Computed values

DFT (r2SCAN) run on NbO2 (niobium(IV) oxide) (space group No. 205) finished: volume = 10.8 Å³ per atom [experiment: NbO2 (I41/a): volume 11.69 Å³/atom (diffraction)]
DFT (r2SCAN) run on BaPbZr2O6 (barium lead zirconium oxide) (space group No. 25), +3% equibiaxial strain in (001) finished: mean in-plane stress, positive in tension = 7.891 GPa
DFT (PBE) run on BiTeCl (bismuth tellurium chloride), sheet finished: energy of formation = -0.44 eV per atom
PET-OMat-S (machine-learned potential) run on ZnGeTe2 (space group P4/mmm) finished: bulk modulus = 46 GPa
DFT (PBE) run on MoRuSe2Te2 (space group No. 10), pressurized to 1 GPa finished: density of states within about 0.2 eV of the Fermi level = 0.448 states/eV per atom
PET-OMAD-S (machine-learned potential) run on MgCr6Al2GaAs3 (space group No. 187) finished: volume = 13.7 Å³ per atom
LAK run on WMoO6, sheet (remark: doubtful) finished: ionization potential = 8.13 eV
revPBE+D3(BJ) run on In4SeS3 (space group P-3m1), P-3m1 order with 0% unlike pairs (remark: doubtful: it includes the strain energy of another functional's geometry) finished: energy relative to the P3m1 order = -0.411 meV/atom
DFT-LDA run on W2MoReTe8 (tungsten molybdenum rhenium telluride) (space group No. 25) finished: volume = 24.1 Å³ per atom
DFT (r2SCAN) run on hexagonal hafnium diboride, +2.4% equibiaxial strain in (0001) finished: volume = 10.2 Å³ per atom [experiment: unstrained HfB2 (P6/mmm): volume 9.90 Å³/atom (diffraction)]
DFT (PBE) run on Sr2TiSnO6 (strontium titanium tin oxide) (space group No. 25), in the unit cell of Ba2TiSnO6 finished: computed smallest direct gap = 2.913 eV
PBE0@PBE run on ordered W0.75Mo0.25SSe (space group No. 8) finished: computed band gap = 1.94 eV